compound; space group; theory; remark; E_f [eV/atom]; observed
BaAl2ZrO6; P4/mmm; DFT-PBEsol; -; -2.97; -
anticotunnite disodium sulfide; -; PBE+D4; -; -1.08; Na2S (Fm-3m): formation enthalpy -365 kJ/mol (298 K, thermochemical tables)
Sc3C2Cl; P-3m1; DFT-PBEsol; -; -1.06; -
tetragonal CsInS₂; I4̄2d; DFT (LDA); doubtful: it includes the strain energy of another functional's geometry; -1.13; -